| compound | space group | case | method | remark | result |
|---|---|---|---|---|---|
| orthorhombic MgFeGaO4(121) | Imma | - | r²SCAN | may be polar | E_surf 1.50 J/m2 |
| Li3CuO3 | P42/mnm | - | a photodiode's simulation (drift-diffusion, with HSE06's gap and AMSET on r2SCAN+U's bands) | - | bandwidth-efficiency product 0.00 GHz; QE at 670 nm 0.00 % |
| tetragonal Y3Ge2 | P4/mbm | - | isotropic Eliashberg theory in PBEsol | - | isotropic Migdal–Eliashberg critical temperature 3.4 K |
| Ag2In2SeS3 | C2 | - | r2SCAN+rVV10 | - | formation enthalpy -0.54 eV/atom |
| monoclinic NiPt3Si4 | Pm | - | r²SCAN | - | compression modulus 188 GPa |
| orthorhombic Dy6Ni2Ga | Immm | pH: 7 | a Pourbaix diagram (r2SCAN, with tabulated energies of ions and oxides) | - | Pourbaix decomposition energy at pH 7 and 1.23 V 7.20 eV/atom; dissolved plus gaseous atom fraction on an O- and H-free basis (pH = 7, E = 1.23 V) 83 %; V(O-containing solid products)/V(parent) at pH 7, E = 1.23 V 0.2 |
| tetragonal MgHf4N5 | I4/m | wavelength: 633, thickness: 10 | PBEsol, for the best-conducting or the mean polarisation | - | first plasmon energy Ep (best-conducting or mean polarisation) 2.82 eV |
| tetragonal In2GeS | I-42d | - | HSE06 | - | formation enthalpy -0.29 eV/atom |
| Ti2NbSnN | Cmcm | - | r²SCAN | - | phonon-limited electrical resistivity at 300 K in the lowest-resistivity direction 41.69 uOhm cm |
| CsLi2BS3 | Pnma | - | r²SCAN | - | r2SCAN electronic dielectric constant 3.48 |
| CdAs2 | I4122 | - | optB86b-vdW | - | computed minimum vertical gap between the valence and conduction bands 0.81 eV |
| Sc5Ge2 | C2/c | - | r²SCAN | - | formation enthalpy -0.64 eV/atom |